Computed values

DFT-LDA run on tin molybdenum telluride (SnMoTe4) in P3m1, no. 156 (remark: doubtful: it includes the strain energy of another functional's geometry) finished: ΔH_f = 0.0 eV atom⁻¹
PET-OMAD-S (machine-learned potential) run on W2Mo intermetallic in Fmmm, no. 69 finished: ΔH_f = 0.0 eV atom⁻¹
DFT-LDA run on CsCl-type TiCu finished: ΔH_f = 0.0 eV atom⁻¹ [observed: TiCu (P4/nmm): formation enthalpy = -22.25 kJ/mol, or -0.1153 eV/atom (calorimetry)]
DFT-LDA run on titanium vanadium oxide (TiVO4) in Pmn21, no. 31 (remark: doubtful: it includes the strain energy of another functional's geometry) finished: ΔH_f = -3.1 eV atom⁻¹
PET-MAD-S 1.6 (machine-learned potential) run on CsTlBrF2 in Imm2, no. 44 finished: ΔH_f = -2.1 eV atom⁻¹
DFT (PBEsol) run on ordered ZnS0.5Se0.5 in P3m1, no. 156 finished: ΔH_f = -0.7 eV atom⁻¹
DFT (PBE) run on chromium iron antimonide (CrFeSb8) in C2/c, no. 15 finished: ΔH_f = 0.1 eV atom⁻¹
r²SCAN+rVV10 run on PbTi2HfO6 in P4/mmm (remark: doubtful: it includes the strain energy of another functional's geometry) finished: ΔH_f = -2.6 eV atom⁻¹
PET-OMAD-S (machine-learned potential) run on BaSrNI in R3m, no. 160 finished: ΔH_f = -1.2 eV atom⁻¹
DFT (PBEsol) run on alpha-CdSO4 finished: ΔH_f = -1.5 eV atom⁻¹ [observed: formation enthalpy = -935 kJ/mol (298 K)]
r²SCAN+D3(BJ) run on Tl2Ga2Se3Te in P3m1, no. 156 (remark: doubtful: it includes the strain energy of another functional's geometry) finished: ΔH_f = -0.4 eV atom⁻¹
PBE+D3(BJ) run on tantalum niobium tungsten sulfide (TaNbW2S8) in Pmm2, no. 25 finished: ΔH_f = -1.1 eV atom⁻¹